First-principles data

## nickel fluoride NiF₂ [Pbcn, no. 60]
r2SCAN+U results
bulk modulus K: 119 GPa
measured: NiF2 (P42/mnm): bulk modulus 119 GPa

## Y-Ni-Ga compound Y₂NiGa₃ [P3m1, no. 156]
DFT-r2SCAN results
ρλ along the worst axis: 36.7 ×10⁻¹⁶ Ω m²

## barium tin phosphide BaSnP₂ [I-42d, no. 122]
DFT-HSE06 results
calculated band-gap energy: 1.4 eV

## strontium indium germanide Sr₂InGe [P2₁/m, no. 11]
DFT-r2SCAN results
second-order elastic constant C44: 32.6 GPa
second-order elastic constant C55: 19.8 GPa
second-order elastic constant C66: 27.5 GPa
second-order elastic constant C15: -1.9 GPa
second-order elastic constant C25: 1.0 GPa
second-order elastic constant C35: 2.0 GPa

## V-Mo-Cr compound V₇Mo₃Cr₂ [I4/mmm, no. 139]
DFT-r2SCAN results
ΔHf: 0.0 eV atom⁻¹

## Mo-Co-Ir compound MoCo₂Ir [Cmcm, no. 63]
DFT-r2SCAN results
ρλ along the worst axis: 21.3 ×10⁻¹⁶ Ω m²

## YbAl2Cl8 [I41/acd]
r2SCAN+rVV10 results
number of electrons in occupied 3p states per Cl atom: 5.4
normalized first moment of the occupied Cl 3p projected density of states about the VBM: -6.02 eV

## Ag-Zn-In compound Ag₄Zn₃In [Immm, no. 71]
DFT-r2SCAN results
DOS at EF: 0.21 per eV per atom

## Zr-Pt-Au compound Zr₂Pt₃Au₃ [R32, no. 155]
DFT-r2SCAN results
DOS at the Fermi level (SOC included): 0.40 per eV per atom

## Ba-Rh-Cu compound BaRhCu [P-6m2, no. 187]
DFT-r2SCAN results
Ba 5d partial density of states at the Fermi level per eV per Ba atom: 0.083
Rh 4d partial density of states at the Fermi level per eV per Rh atom: 0.43
Cu 3d partial density of states at the Fermi level per eV per Cu atom: 0.14

## scandium nickel silicide Sc₂NiSi [P2₁/m, no. 11]
DFT-r2SCAN results
Re(ε) at 633 nm: -1.5
absorptive part ε2 of the complex permittivity for 633 nm light: 17

## Nb-Cr-Fe compound Nb₂CrFe [P4/mmm, no. 123]
DFT-r2SCAN results
Bader partial charge averaged over Nb sites: 0.56 e
Bader partial charge averaged over Cr sites: -0.31 e
Bader partial charge averaged over Fe sites: -0.82 e